Calculated properties

C4H6N2Te2Ge [Pmmn] | rVV10 (remark: doubtful: it relaxed to a cell whose proportions differ from the given one's by over 8%; without LO-TO splitting) | highest phonon wavenumber at q = 0 (without LO–TO splitting): 3073 cm-1
NiAgIr₆ [P4/mmm, no. 123] | optB88-vdW | net magnetic moment μ: 0.30 μB/atom
LaIr₂Ga₂ [P4/nmm, no. 129] | PET-OMat-S (machine-learned potential) | polycrystalline shear modulus in the Voigt-Reuss-Hill approximation: 31.36 GPa | Young's modulus (Voigt–Reuss–Hill average): 87.09 GPa | elastic stiffness coefficient c11: 180.3 GPa | elastic stiffness coefficient c12: 96.65 GPa | elastic stiffness coefficient c13: 106.8 GPa | elastic stiffness coefficient c33: 192.4 GPa
AgPS [Pnma], at 1.5 GPa | DFT-HSE06 | volume: 20.4 Å³ per atom
Ag₂ZnAlTe₄ [Ama2, no. 40] | DFT-PBEsol | density of electronic states g(E) within roughly 0.4 eV on either side of the Fermi level: 0.322 states/eV per atom | total-energy difference E − E(ordered I4̄): 9.567 meV atom⁻¹
LaCuP [P6₃/mmc, no. 194] | PET-OMAD-S (machine-learned potential) | polycrystalline shear modulus in the Voigt-Reuss-Hill approximation: 74.84 GPa | Young's modulus (Voigt–Reuss–Hill average): 177.5 GPa | elastic stiffness coefficient c11: 215.6 GPa | elastic stiffness coefficient c12: 39.44 GPa | elastic stiffness coefficient c13: 50.13 GPa | elastic stiffness coefficient c33: 146.4 GPa
Ag₃Pd₃InSb [Imm2, no. 44], +2.4% biaxial strain parallel to (010), zero out-of-plane strain | PET-OMat-S (machine-learned potential) | E_strained − E_unstrained: 13.02 meV atom⁻¹ | average in-plane normal stress (+ tensile, − compressive): 4.495 GPa
Cu3Au-type CrPt₃ | DFT-PBEsol | net magnetic moment μ: 0.67 μB/atom; vs measured: saturation moment per atom = 0.63 μB (spontaneous magnetization)
triclinic CuWO4 [P-1], at 6 GPa | DFT-r2SCAN (remark: doubtful: the cell's symmetry or starting geometry may have kept it from a lower structure) | density of electronic states g(E) within roughly 0.4 eV on either side of the Fermi level: 0.564 states/eV per atom
MnPtS₂ [R3̄m, no. 166] | PET-OMat-S (machine-learned potential) | bulk elastic modulus: 96 GPa
CoAg₇ [Fm3̄m, no. 225] | DFT-r2SCAN (remark: not the ground state) | volume: 16.7 Å³ per atom
NiAgIn₂ [P2₁/m, no. 11] | DFT-HSE06 | volume: 18.3 Å³ per atom